Computed values

formula & space group & theory & mean atomic volume [Å³ per atom] & measured \\
\hline
Sn$_2$IrEu & #63 & DFT (PBEsol) & 22.3 & - \\
SrBa$_2$Na$_3$AsSb$_2$ & #38 & r2SCAN meta-GGA & 32.8 & - \\
YTi3O6 & R3 & DFT (PBEsol) & 11.0 & - \\
AgBaF$_6$ & #12 & DFT (PBEsol) & 14.8 & - \\
silicon(IV) oxide & #141 & CHGNet 0.3.0 (machine-learned potential) & 8.7 & SiO2 (P3221): volume = 12.57 Å³/atom (diffraction) \\
TlBa$_2$PCl$_2$ & #187 & DFT (PBEsol) & 33.5 & - \\
LaRhNiSi2 & P4/nmm & MACE-MPA-0 (machine-learned potential) & 16.9 & - \\
Cd$_3$BeS$_4$ & #121 & PET-OMAD-S (machine-learned potential) & 21.5 & - \\
Zn$_2$Sr$_3$Ba & #99 & PET-OMat-S (machine-learned potential) & 39.2 & - \\
Bi$_3$SbS$_6$ & #36 & HSE06 hybrid DFT & 27.2 & - \\
Ir$_2$VTe$_4$Se$_2$ & #8 & SevenNet-0 (machine-learned potential) & 23.7 & - \\
AlFeMnTi & #216 & DFT (PBEsol) & 12.4 & - \\
Rh7Al3 & C2/m & PET-MAD-S 1.6 (machine-learned potential) & 13.6 & - \\
Ni$_2$MgCa$_2$ & #71 & r2SCAN meta-GGA & 20.9 & - \\
Ga$_3$As$_2$N & #36 & DFT-LDA & 17.9 & - \\
PbSi$_4$O$_9$ & #188 & r2SCAN meta-GGA & 12.0 & - \\
GaIn$_4$AsSb$_4$ & #119 & r2SCAN meta-GGA & 32.6 & - \\
Cd$_2$Ba$_4$AsP$_3$ & #8 & PET-OMat-S (machine-learned potential) & 32.0 & - \\
Sc2Zn3Si & Fmmm & r2SCAN meta-GGA & 16.7 & - \\
Sr$_2$Sb$_2$Te & #139 & SevenNet-l3i5 (machine-learned potential) & 35.2 & - \\
BiAs3Se3O4 & Amm2 & SevenNet-l3i5 (machine-learned potential) & 17.1 & - \\
BaCu4As2 & R-3m & DFT (PBEsol) & 17.3 & volume = 18.09 Å³/atom (diffraction) \\
Ag$_7$Au$_2$ & #162 & EAM (force field) & 16.9 & - \\
L12 AuAg3 & Pm-3m & MACE-MPA-0 (machine-learned potential) & 18.0 & - \\